BaMg (space group Pmma) / DFT-PBEsol / average volume per atom: 39.3 Å³ per atom
CdI2-type silicon disulfide / r2SCAN+rVV10 / average volume per atom: 18.3 Å³ per atom [experiment: SiS2 (I-42d): volume = 21.34 Å³/atom (diffraction)]
triclinic iron cobalt palladium boride (FeCo₂PdB₄) (space group No. 2) / DFT-HSE06 / average volume per atom: 8.1 Å³ per atom
monoclinic Nb₄TaSe₂S₂ (space group No. 12) / DFT-r2SCAN / average volume per atom: 18.0 Å³ per atom
trigonal scandium gallium fluoride (Sc₂GaF₉) (space group No. 164) / PET-MAD-S 1.6 (machine-learned potential) / average volume per atom: 15.3 Å³ per atom
monoclinic LuHOSe (space group No. 11) / DFT-PBEsol / average volume per atom: 15.5 Å³ per atom
rhombohedral potassium terbium sulfide (KTbS₂) (space group No. 166) / DFT-PBEsol / average volume per atom: 25.2 Å³ per atom [experiment: volume = 25.94 Å³/atom (295 K, diffraction)]
KAlSTe (space group I212121) / DFT-r2SCAN / average volume per atom: 30.9 Å³ per atom
tetragonal La-Ni-Sn compound La₂Ni₂Sn (space group No. 127) / DFT-r2SCAN / average volume per atom: 22.5 Å³ per atom
orthorhombic Co-Ag-Cu compound CoAg₂Cu₂ (space group No. 69) / DFT-r2SCAN / average volume per atom: 13.8 Å³ per atom
monoclinic sodium titanium oxide (Na₂TiO₃) (space group No. 15) / SevenNet-0+D3(BJ) (machine-learned potential) / average volume per atom: 13.2 Å³ per atom
triclinic Sn₃Ba₄GeO₁₂ (space group No. 1) / DFT-PBEsol / average volume per atom: 17.9 Å³ per atom